Computed values

Calculations on Ho$_{3}$Ac(OH)$_{12}$ (space group #8) with DFT-r2SCAN yield a cell volume per atom of 9.1 Å3/atom.
With r²SCAN+rVV10, we obtain for AgGa$_{15}$O$_{16}$F$_{16}$ (space group #3) a cell volume per atom of 10.7 Å3/atom.
With DFT-r2SCAN, we obtain for InSbO$_{4}$ (space group #109) a cell volume per atom of 12.3 Å3/atom.
With B3LYP, we obtain for Au$_{17}$GaAl$_{18}$S$_{36}$ (space group #187) a cell volume per atom of 20.5 Å3/atom.
Calculations on Ir$_{2}$Al$_{9}$ (space group #14) with DFT-r2SCAN yield a cell volume per atom of 16.1 Å3/atom. Experiment gives it a volume of 16.23 Å³/atom (diffraction).
With DFT-r2SCAN, we obtain for Sr7AgPd8F48 (space group P-1) a cell volume per atom of 14.7 Å3/atom.
Calculations on WSi2N4 (space group R-3m) with DFT-r2SCAN yield a cell volume per atom of 10.6 Å3/atom.
Calculations on Li$_{3}$SbTe$_{3}$ (space group #33) with DFT-r2SCAN yield a cell volume per atom of 28.7 Å3/atom.